- Sr$_{3}$FeIrO$_{6}$ (R$\bar{3}$c, rhombohedral): DFT-PBEsol enthalpy of formation -2.10 eV/atom
- Sr$_{2}$ZrRuO$_{6}$ (I4/m, tetragonal): SevenNet-0 (machine-learned potential) cell volume per atom 13.5 A^3/atom
- ordered Ge$_{0.25}$Si$_{0.75}$ (C2/m, monoclinic), +0.75% uniaxial strain along [100]: Tersoff (force field) cell volume per atom 20.7 A^3/atom
- Sr$_{2}$PbHf$_{3}$O$_{9}$ (P4/mmm, tetragonal): DFT-PBE enthalpy of formation -3.10 eV/atom
- ordered Zr$_{0.25}$Ti$_{0.75}$O$_{2}$ (Cm, monoclinic), at 5 GPa: DFT-HSE06 theoretical minimum vertical band gap 4.641 eV
- MoSTe (R3m, rhombohedral): DFT (LDA) (remark: without LO-TO splitting) highest phonon wavenumber at q = 0 (without LO–TO splitting) 419 cm^-1
- BeHgS$_{2}$ (R3m, rhombohedral): MACE-MPA-0 (machine-learned potential) elastic modulus C$_{44}$ 23.44 GPa, Voigt-Reuss-Hill Poisson ratio ν$_{VRH}$ 0.326, polycrystalline longitudinal sound velocity 4.092 km/s, aggregate shear-wave velocity V$_{S}$ 2.079 km/s, Debye temperature from elastic constants 254.8 K
- SnPb3Se2Te2 (Pm): r²SCAN+rVV10 (remark: doubtful: it includes the strain energy of another functional's geometry) enthalpy of formation -0.51 eV/atom
- ordered Hf$_{0.5}$Ti$_{0.5}$TaO$_{4}$ (Cmm2, orthorhombic): DFT-r2SCAN magnetization M 0.15 μ_B/atom
- CdZn5Te6 (Amm2): PBE+D3(BJ) cell volume per atom 30.9 A^3/atom
- Fe$_{3}$CoPt$_{4}$Ag$_{4}$ (Pmm2, orthorhombic): PET-OMat-S (machine-learned potential) B$_{0}$ 141 GPa
- corderoite (Hg3S2Cl2) (I213), at 1 GPa: DFT-PBE a-axis length 9.085 Å, crystallographic density D$_{x}$ 6.527 g cm⁻³, mean nearest-neighbour distance 2.567 Å, minimum first-shell coordination distance d$_{min}$ of S 2.435 Å, longest center-to-vertex distance in the S coordination polyhedron 2.435 Å, ΔV/V$_{0}$ -3.763 %; vs experiment: Hg3S2Cl2 (I213) at ambient pressure: a = 8.94 Å (Guinier powder X-ray diffraction); Hg3S2Cl2 (corderoite, I213) at ambient pressure: density 6.827 g/cm³ (from X-ray cell)
- fcc ruthenium metal: DFT-PBEsol average DOS within approximately ±0.2 eV of the Fermi level 1.051 states/eV per atom, average Fermi velocity 6.969 10⁵ m/s, shear modulus (VRH average) 209.7 GPa, polycrystalline Young's modulus (Hill) 522.9 GPa, elastic modulus C$_{11}$ 528.6 GPa, elastic modulus C$_{12}$ 252.3 GPa; vs experiment: Ru (P63/mmc): shear modulus 168.6 GPa; Ru (hcp, P63/mmc): Young's modulus 422 GPa
- B$_{6}$N$_{5}$Sb (Amm2, orthorhombic): PBE+D3(BJ) enthalpy of formation -0.29 eV/atom
- copper aluminium diselenide (R$\bar{3}$m, rhombohedral): HSEsol theoretical E$_{g}$ 1.80 eV; vs experiment: CuAlSe2 (chalcopyrite, I-42d): band gap 2.7 eV (direct)
- MnCoNi$_{6}$ (P4/mmm, tetragonal), -1.6% biaxial strain in the (001) plane: MEAM (force field) cell volume per atom 11.0 A^3/atom
- LiAuSb (P4/nmm, tetragonal), -3% biaxial strain in the (100) plane: MACE-MPA-0 (machine-learned potential) E$_{strained}$ − E$_{unstrained}$ 9.662 meV per atom, mean biaxial stress (tension positive) -2.441 GPa
- YGaAl2N4 (Cm): r²SCAN+rVV10 m$_{h}$* (harmonic average over directions) 1.659 mₑ
- ordered Sc$_{0.75}$In$_{0.25}$N (C2/c, monoclinic): DFT-PBEsol theoretical E$_{g}$ 0.98 eV
- GePbCSn (P3m1, trigonal): DFT-PBE (remark: without LO-TO splitting) highest phonon wavenumber at q = 0 (without LO–TO splitting) 561 cm^-1
- ordered Mg$_{0.5}$Zn$_{0.5}$O (R$\bar{3}$m, rhombohedral), +4.5% uniaxial strain along [0001]: optB88-vdW E$_{strained}$ − E$_{unstrained}$ 17.45 meV per atom, applied uniaxial stress (σ > 0 for tension) 12.75 GPa
- rhombohedral Pb$_{3}$P$_{2}$O$_{8}$, +1% biaxial strain in the (11-20) plane: DFT (LDA) electron effective mass m* 0.52 mₑ
- hcp aluminum (P6$_{3}$/mmc, hexagonal), -2.4% biaxial strain in the (0001) plane: SevenNet-l3i5 (machine-learned potential) lowest optical phonon frequency at Γ (imaginary shown as negative) 126.6 cm^-1
- Ti3O (P312): DFT-PBEsol a-axis length 5.096 Å, c-axis length 14.10 Å, crystallographic density D$_{x}$ 5.015 g cm⁻³, mean nearest-neighbour distance 2.090 Å; vs experiment: a = 5.142, c = 14.308 Å (cell quoted from ICSD entry 36055)